- phosphorus (R$\bar{3}$m), at 2 GPa: HSE06+D3 (remark: without LO-TO splitting) top optical phonon 630 cm-1; vs lab value: P (orthorhombic A17 black phosphorus, Cmce) at ambient pressure: highest zone-centre phonon = 467 cm⁻¹ (Raman)